First-principles data

When a film of hexagonal Co(10-10) on B1 LiF(100) is calculated with r²SCAN+rVV10 with HSE06 band edges (remark: this method failed a lab check: a barrier's change between two metals on one substrate), the Schottky barrier to the conduction band is 6.07 eV and the Schottky barrier to the valence band is 5.78 eV. We ran r²SCAN+rVV10 on Fm-3m KCl(110) on F-43m LuNiSb(110), fit 2 and found that its work of separation W_sep is 0.986 J/m², its minimum interfacial distance is 2.65 Å and its interface dipole potential is -2.50 eV. We ran r²SCAN+rVV10 on Pm-3m TiRu(111) on P-3m1 Ho2O2Se(0001) (remark: this method failed a lab check: work of separation) and found that its work of separation W_sep is 1.74 J/m². When a film of hexagonal Dy(0001) on zircon-type YVO4(100) is calculated with r²SCAN+rVV10 (remark: this method failed a lab check: work of separation), the work of separation W_sep is 2.37 J/m². We ran r²SCAN+rVV10 on a film of tetragonal CuInS2(101) on hexagonal InGaO3(11-20) and found that its work of separation W_sep is 0.982 J/m², its minimum interfacial distance is 2.00 Å and its interface dipole potential is 1.10 eV. When aluminum containing dissolved tantalum at 600 kelvin is calculated with DFT (r2SCAN), the excess volume per solute atom is 1.89 Å^3. We ran r²SCAN+rVV10 on a film of rhombohedral RbTmS2(10-14) on wurtzite-derived Mg2PN3(100) and found that its work of separation W_sep is 0.783 J/m², its minimum interfacial distance is 2.37 Å and its interface dipole potential is 0.309 eV. We ran r²SCAN+rVV10 on the La2SiO5(100) (X1 oxyorthosilicate type)/V(110) interface and found that its interfacial separation is 1.57 Å. When the TaN(10−11) (ε-TaN structure)/Ni(001) interface is calculated with r²SCAN+rVV10, the work of separation W_sep is 3.83 J/m², the work of adhesion W_ad (at most 2γ_metal) is 3.83 J/m², the Young contact angle θ_Y is 71.6 degrees and the interfacial separation is 1.41 Å. When Fm-3m CaSe(100) on R-3m RbLuSe2(0001) is calculated with r²SCAN+rVV10, the work of separation W_sep is 0.166 J/m², the minimum interfacial distance is 3.59 Å and the interface dipole potential is 0.618 eV. When WNiP in P-62m is calculated with DFT (r2SCAN), the mass per unit volume is 12.45 g/cc, the energy relative to competing phases is 52 meV per atom, the E_coh is 5.69 eV per atom and the DOS at the Fermi level is 0.80 per eV per atom. When a film of cubic CdF2(110) on chalcopyrite CuBS2(101) is calculated with r²SCAN+rVV10, the work of separation W_sep is 0.724 J/m², the minimum interfacial distance is 1.39 Å and the interface dipole potential is -0.785 eV. When a film of orthorhombic Cr3C2(001) on orthorhombic SrSnO3(001), fit 2 is calculated with r²SCAN+rVV10 (remark: this method failed a lab check: work of separation), the work of separation W_sep is 3.05 J/m². We ran r²SCAN+rVV10 on I4/mcm Ta2B(101) on Fm-3m Li2Te(111) and found that its minimum interfacial distance is 2.22 Å and its interface dipole potential is 1.42 eV. When a film of rhombohedral perovskite LaCuO3(10-14) on orthorhombic CaTiO3(001) is calculated with r²SCAN+rVV10 with HSE06 band edges (remark: this method failed a lab check: a barrier's change between two metals on one substrate), the Schottky barrier to the conduction band is 2.16 eV and the Schottky barrier to the valence band is 1.77 eV. We ran hybrid DFT (HSE06) on LaBN2 in P-1 and found that its calculated band gap is 3.25 eV. We ran a dielectric-dependent hybrid+SOC on the interface of SrTiO3 with NaSbO3, pseudomorphic on CaTiO3(001) (remark: this method failed a lab check: barrier for electrons) and found that its electron barrier from SrTiO3 into NaSbO3 is -0.921 eV. When Fm-3m CaO(100) on I-42m Zr3GeO8(001) is calculated with r²SCAN+rVV10, the work of separation W_sep is 1.37 J/m², the minimum interfacial distance is 2.34 Å and the interface dipole potential is -2.34 eV. When InAl3N4 in I-42m is calculated with r²SCAN+rVV10, the B_0 is 193 GPa. When CuTaO3 in C2/m is calculated with r²SCAN+U, the B_0 is 63 GPa. When Im-3m W(110) on P6/mmm LaZn5(0001) is calculated with r²SCAN+rVV10, the work of separation W_sep is 3.96 J/m², the minimum interfacial distance is 2.55 Å and the work function difference (W minus LaZn5) is 0.0772 eV. When a film of cubic KBr(100) on cubic Ge(100) is calculated with r²SCAN+rVV10, the work of separation W_sep is 0.281 J/m², the minimum interfacial distance is 2.71 Å and the interface dipole potential is -1.21 eV. We ran DFT (r2SCAN) on C15 HfV2 in Fd-3m (spin-unpolarized) and found that its atomic volume is 16.1 Å³ per atom. In the lab, HfV2 (Fd-3m) shows a volume of 16.97 Å³/atom (diffraction). When ZnGa2GeP4 in I-42m is calculated with DFT (r2SCAN), the modulus of rigidity (G) is 57 GPa and the elastic modulus (E) is 139 GPa. We ran DFT (r2SCAN) on Sc6CN2 in P-31m and found that its mass per unit volume is 3.43 g/cc, its energy relative to competing phases is 24 meV per atom, its E_coh is 5.74 eV per atom and its DOS at the Fermi level is 0.50 per eV per atom. We ran r²SCAN+rVV10 on a film of 3C-Ag(110) on orthorhombic AlGaN2(100) [wurtzite (11-20)], fit 3 and found that its minimum interfacial distance is 2.23 Å and its interface dipole potential is -0.403 eV. When P-3m1 MgCl2(0001) on P4/nmm PrOI(001) is calculated with r²SCAN+rVV10, the work of separation W_sep is 0.163 J/m², the minimum interfacial distance is 3.74 Å and the interface dipole potential is -0.0301 eV. We ran r²SCAN+rVV10 with HSE06 band edges on the NaCl-type NaI(110)/cubic Mg2Si(110) heterojunction and found that its hole barrier from NaI into Mg2Si is -3.27 eV and its electron barrier from Mg2Si into NaI is 0.664 eV. When a film of palmierite-type Ba3P2O8(0001) on tetragonal BaTiO3(100) is calculated with r²SCAN+rVV10, the work of separation W_sep is 0.723 J/m², the minimum interfacial distance is 2.09 Å and the interface dipole potential is -2.94 eV. We ran HSE06+SOC on In0.1875Ga0.8125As/Al0.375Ga0.625As0.75Sb0.25 on GaAs(001) and found that its electron barrier from In0.1875Ga0.8125As into Al0.375Ga0.625As0.75Sb0.25 is 0.519 eV, its hole barrier from In0.1875Ga0.8125As into Al0.375Ga0.625As0.75Sb0.25 is -0.141 eV, its calculated band gap E_g of In0.1875Ga0.8125As is 1.03 eV and its calculated band gap E_g of Al0.375Ga0.625As0.75Sb0.25 is 1.41 eV. We ran DFT (r2SCAN) on L12 LuGa3 and found that its energy released on reaction with solid magnesium is 0.24 eV per Mg atom and its mass of Mg taken up in step 1 relative to initial sample mass is 6.3 %. We ran r²SCAN+rVV10 on Fm-3m Pt(111) on P4/mmm NbRu(101) and found that its work of separation W_sep is 5.26 J/m², its minimum interfacial distance is 2.55 Å and its work function difference (Pt minus NbRu) is 1.30 eV.